At the GFN1-xTB (tight binding) level, wurtzite InAs (P63mc) (-1.2% biaxial strain in the (11-20) plane) (remark: without LO-TO splitting) shows a top optical phonon of 238 cm⁻¹. In experiments on InAs (P63mc), the highest zone-centre phonon is 217.2 cm⁻¹ (nanostructure, 78 K, Raman scattering). At the GGA-PBE level, monoclinic ZrO2 (P21/c) (remark: doubtful) shows a hole mass (harmonic mean over directions) of 2.551 m_e. According to LDA, As1 Ta1 Te4 (Cmmm) (at a pressure of 2 GPa) (remark: doubtful) has a density of states within about 0.2 eV of the Fermi level of 0.390 states/eV per atom. According to GGA-PBEsol, cubic LaAlO3 (Pm-3m) (+1% biaxial strain in the (001) plane) has an energy relative to the unstrained cell of 2.553 meV/atom and a mean in-plane stress, positive in tension of 3.835 GPa. According to PET-OMat-S (machine-learned potential), B3 Co4 (C2/c) has a volume of 8.3 Å³ per atom. At the GGA-PBEsol level, Fe2PtNi (I4/mmm) (on the lattice of Fe2CoNi) shows a mean distance to the nearest neighbour of 2.467 Å and a mean distance from the Pt site to its 12 nearest neighbours of 2.482 Å. According to GGA-PBEsol, Al2 Ni1 Rh1 (P4/mmm) has a lattice constant a of 2.931 Å, a lattice constant c of 5.810 Å, a density of 7.173 g/cm³ and a mean distance to the nearest neighbour of 2.513 Å. According to PBEsol0, S1 Se1 Sn1 (C2/m) (remark: doubtful: the k-points may have missed a band edge, or a crossing of bands) has a calculated band gap of 1.96 eV. When S1 Se1 Sn1 (alloy, P-3m1) is measured, the band gap is 1.59 eV (nanostructure, diffuse reflectance). According to GGA-PBE, O8 Pb1 Ru3 (Cmmm) (-1.5% equibiaxial strain in (001), other strain components zero) has a density of states within about 0.4 eV of the Fermi level of 0.590 states/eV per atom, an energy relative to the unstrained cell of 6.863 meV/atom and a mean in-plane stress, positive in tension of -6.251 GPa. According to r²SCAN, Al2 Hf1 O6 Sr1 (P4/mmm) (at a pressure of 6 GPa) has a calculated smallest direct gap of 3.198 eV. At the GGA-PBE level, O8 Rh1 Sb1 Sr4 (C2/m) (remark: doubtful) shows a density of states within about 0.4 eV of the Fermi level of 0.124 states/eV per atom. At the PET-OMat-S (machine-learned potential) level, Ge1 Pd2 Si1 (Pmn2₁) shows a lowest optical phonon at the zone centre (negative if imaginary) of 82.65 cm⁻¹.